First-principles data

Q: What does DFT-PBE give for cubic TlF₃ (space group Im-3) (spin-paired calculation)?
A: The mean atomic volume is 19 A^3/atom.
When TlF3 (Pnma) is measured, the volume is 12.25 Å³/atom (diffraction).